Formula  Symmetry  Case  experiment  Method  Remark  Cell volume per atom [Å³ per atom]
Cu  Fm-3m  -  volume = 11.50 Å³/atom (diffraction)  DFT (r2SCAN)  -  11.5
trigonal ordered Si0.5Sn0.5  #156  under biaxial strain of +3% in the (0001) plane  -  GFN1-xTB (tight binding)  -  28.1
NbSi3C2Ge2  Amm2  -  -  PET-OMat-S (machine-learned potential)  doubtful: it relaxed to a cell whose proportions differ from the given one's by over 8%  16.0
Ag2ZnSnO4  P-3m1  -  -  MACE-MPA-0 (machine-learned potential)  -  14.5
GaAl5P3As3  P3m1  -  -  PBEsol+D3(BJ)  -  21.2
monoclinic Hg6Sn2Se7Te  #6  -  -  PET-OMAD-S (machine-learned potential)  -  24.2
orthorhombic Pb3Se2Te  #71  -2.4% uniaxial deformation along [010]  -  DFT (PBE)  -  31.2
CSi9  I-4  -  -  DFT-LDA  -  17.1
rock salt HgS  #225  P = 2 GPa  HgS (F-43m) at ambient pressure: volume = 25.05 Å³/atom (diffraction)  DFT (PBEsol)  -  20.0
trigonal CaMg2AsBi  #156  -  -  PET-OMAD-S (machine-learned potential)  -  26.1
trigonal Hf3TiAl2C2  #164  under biaxial strain of +1.5% in the (0001) plane  -  DFT (PBEsol)  -  16.0
trigonal ScAl3O6  #164  under biaxial strain of -2% in the (0001) plane  -  rigid-ion Morse (force field)  -  9.3
ε-FeSi  -  under biaxial strain of +1.6% in the (001) plane  -  SevenNet-l3i5 (machine-learned potential)  -  11.2
Al3Ni2  R-3m  -  -  SevenNet-l3i5 (machine-learned potential)  -  13.6
TiMoSi2  Pmc21  +2.25% biaxial strain in the (100) plane  -  optB88-vdW  -  14.7
chalcopyrite ZnSiP2  #122  -  -  DFT (PBEsol)  -  18.7
orthorhombic FeAlF5  #71  -  volume = 11.71 Å³/atom (diffraction)  MACE-MPA-0 (machine-learned potential)  -  12.3
Zn6TeS2Se3  C2  -  -  PET-OMAD-S (machine-learned potential)  -  22.1
Zr3C2  P63/mmc  -  -  DFT (PBEsol)  -  15.5
trigonal AuCuSnBi  #156  -  -  DFT (PBEsol)  -  21.7
tetragonal TaGe  #119  -  -  PET-OMat-S (machine-learned potential)  -  18.2
monoclinic Hf3GeO8  #10  -  -  MACE-MPA-0 (machine-learned potential)  -  12.0
rhombohedral Sb2Se2Te  #160  under biaxial strain of -1% in the (0001) plane  unstrained Sb2Se2Te (R3m): volume = 28.79 Å³/atom (diffraction)  PBE+D3(BJ)  -  27.6
tetragonal ordered Cd0.5Zn0.5O  #115  -  -  SevenNet-l3i5 (machine-learned potential)  -  14.6
beta-Ti  -  -  volume = 17.68 Å³/atom (298 K, diffraction)  DFT-LDA  -  15.9
orthorhombic Hf2MoTi2N5  #44  -  -  MACE-MPA-0 (machine-learned potential)  -  10.7
monoclinic Mg4ZrTiO8  #12  +1.5% uniaxial deformation along [001]  -  MACE-MPA-0+D3(BJ) (machine-learned potential)  -  11.4
orthorhombic ordered AlP0.75As0.25  #38  -  -  MACE-MPA-0 (machine-learned potential)  -  21.3
zinc blende ZnTe  -  under biaxial strain of -1% in the (001) plane  unstrained ZnTe (F-43m): volume = 28.22 Å³/atom (diffraction)  DFT (PBE)  -  29.2
tetragonal ordered GaP0.5Sb0.5  #115  -  -  PET-MAD-S 1.6 (machine-learned potential)  -  24.3
Cr3Si-type Nb3Sb  -  -0.8% uniaxial deformation along [001]  unstrained Nb3Sb (Pm-3n): volume = 18.19 Å³/atom (diffraction)  PET-OMat-S (machine-learned potential)  -  18.8
monoclinic YInGa4N6  #8  under biaxial strain of +3.6% in the (010) plane  -  DFT (PBE)  -  13.9